DFT results

W$_3$TaSe$_6$Te$_2$ [P3m1, trigonal], point defect Sb$_{\mathrm{Te}}$ (next to 3 Ta), 1 out of 6 by r2SCAN+D3(BJ) => density of states N(E) averaged over approximately E$_F$ ± 0.4 eV 0.220 states/eV per atom
Mo2BC [Cmcm], N substituting for C, 1 in 8 by r2SCAN+rVV10 => density of states N(E) averaged over approximately E$_F$ ± 0.4 eV 0.378 states/eV per atom
InAg$_5$Au$_4$, (100) film, around 7 Å in thickness, indices relative to the ordered structure's axes, outermost Ag exchanged for Pt by PBEsol (remark: doubtful) => vacuum work function 5.11 eV
CoNi2Cu [I-4m2] by PBEsol => density of states N(E) averaged over approximately E$_F$ ± 0.4 eV 1.195 states/eV per atom, spin polarization near E$_F$ -65.03 %, largest atomic spin magnetic moment 1.702 μB
AuYO$_2$ [R$\bar{3}$m, rhombohedral] by PBEsol => frequency of the lowest Γ-point optical mode (negative values denote imaginary frequencies) 95.07 cm⁻¹
(100)-oriented Pd$_7$Mn$_3$ surface [C2/m, monoclinic], 13.6 Å thin film by HSE06 (remark: not the ground state) => density of states N(E) averaged over approximately E$_F$ ± 0.2 eV 0.344 states/eV per atom, spin polarization near E$_F$ -39.19 %, largest atomic spin magnetic moment 4.507 μB
Sr2H3NO6 [P-62m] by r2SCAN => lattice parameter a 6.597 Å, c-axis length 3.555 Å [lab value: a = 6.604, c = 3.558 Å (293 K, diffraction)]
Co2Al3 [R-3m], (10-11) surface, 9.4 Å film by HSE06 => net magnetization 0.54 μB/atom
(110)-oriented zinc polonide surface [F$\bar{4}$3m, cubic], 11.1 Å thin film by HISS => calculated direct band gap 1.643 eV
(110)-oriented AlNiRuMn surface [F$\bar{4}$3m, cubic], 8.2 Å thin film by HSE06 => net magnetization 1.15 μB/atom
In$_5$Zr$_4$Sc [P4/mmm, tetragonal] by PET-OMat-S (machine-learned potential) (remark: without LO-TO splitting) => highest optical phonon frequency at Γ 191 cm⁻¹
(110)-oriented Pd$_3$Ti$_5$ surface [P4/mmm, tetragonal], 6.1 Å thin film by N12 => vacuum work function 3.67 eV
(11$\bar{2}$0)-oriented GaNiV surface [P6$_3$/mmc, hexagonal], 6.2 Å thin film by PBEsol => calculated band gap E$_g$ 0.00 eV
Ga3Al5P4As4 [R3m], neutral As-on-Ga antisite (next to 1 As and 3 P), 48-atom cell by OFR2 => calculated widest gap in the density of states around E$_F$ 0.504 eV, calculated E$_{gap}$ (HOMO-LUMO) 0.504 eV
NbMoS2Se2 [C2/m], sheet, 1 layer by LDA => density of states N(E) averaged over approximately E$_F$ ± 0.2 eV 0.588 states/eV per atom
Cs2LiBi [Cmcm], neutral Bi vacancy, 32-atom cell by PBEsol (remark: doubtful: the moment doesn't fit the electron count, so bands are partly filled on this k-mesh) => net spin magnetic moment per cell 0.750 μB, largest atomic spin magnetic moment 0.023 μB
LaZr8 [I4/mmm], (001) surface, 4.5 Å film by PBEsol (remark: doubtful) => density of states N(E) averaged over approximately E$_F$ ± 0.2 eV 1.083 states/eV per atom
Ir$_3$Ti$_3$Si$_2$Ge [P$\bar{6}$, hexagonal] by PET-MAD-S 1.6 (machine-learned potential) => Debye characteristic temperature from elastic data 398.2 K
Ir$_4$ZrHf$_3$Sb$_4$ [P$\bar{4}$2m, tetragonal] by HSE06 => atomic volume 21.2 A^3/atom
(110)-oriented Al$_5$Ni$_2$CoRu$_2$ surface [P4mm, tetragonal], 4.2 Å thin film by LDA (remark: doubtful: it includes the strain energy of another functional's geometry) => surface energy 2.61 J m⁻²
Ag2TlAlS4 [I-4], Zn substituting for Ag (site 1 of 2), 1 in 8 by HSE06 (remark: doubtful) => net spin magnetic moment per cell 0.001 μB, largest atomic spin magnetic moment 0.000 μB
(110)-oriented PdCsCl$_3$ surface [Ibam, orthorhombic], 8.3 Å thin film by HSE06 => mean distance to the closest neighbouring atom 2.532 Å, slab thickness between the outermost nuclei 6.931 Å, closest atom–atom distance 2.282 Å
SnZnMnSe$_4$ [Imma, orthorhombic], point defect Cu$_{\mathrm{Zn}}$, 1 out of 4 by LDA => density of states N(E) averaged over approximately E$_F$ ± 0.4 eV 0.336 states/eV per atom, spin polarization near E$_F$ 41.60 %, net spin magnetic moment per cell 17.29 μB, largest atomic spin magnetic moment 4.382 μB
Al$_3$Ga$_5$N$_7$P [P3m1, trigonal] by SCAN (remark: doubtful: it includes the strain energy of another functional's geometry) => formation enthalpy -0.81 eV per atom
(100)-oriented Pt$_4$La$_4$Sr surface [I4/m, tetragonal], 14.3 Å thin film by r2SCAN => surface energy 0.72 J m⁻²
Cu$_3$Ni$_3$Co [Imm2, orthorhombic] by PET-OMat-S (machine-learned potential) => incompressibility 175 GPa
(10$\bar{1}$0)-oriented CaBaF$_2$ surface [R$\bar{3}$m, rhombohedral], 6.3 Å thin film by HSE06 => vacuum work function 2.41 eV
β-ZrSi [Cmcm], (100) surface, 11.2 Å film by HSE06 => vacuum work function 3.94 eV
P$_4$N$_6$O [Pnnm, orthorhombic], point defect As$_{\mathrm{P}}$ (next to 4 N), 1 out of 16 by LDA => calculated widest gap in the density of states around E$_F$ 4.096 eV, calculated E$_{gap}$ (HOMO-LUMO) 4.096 eV
In$_3$Ti$_5$ [Cmmm, orthorhombic], point defect Sn$_{\mathrm{In}}$ (next to 4 In and 8 Ti), 1 out of 12 by r2SCAN => density of states N(E) averaged over approximately E$_F$ ± 0.4 eV 1.133 states/eV per atom
V2IrC [P63/mmc], (11-20) surface, 5.6 Å film by r2SCAN => mean distance to the closest neighbouring atom 2.106 Å, slab thickness between the outermost nuclei 4.539 Å, closest atom–atom distance 1.963 Å
Cu$_4$Ag$_5$ [R3, rhombohedral], point defect Au$_{\mathrm{Ag}}$ (site 1 of 3), 5% Au substitution by r2SCAN => density of states N(E) averaged over approximately E$_F$ ± 0.4 eV 0.273 states/eV per atom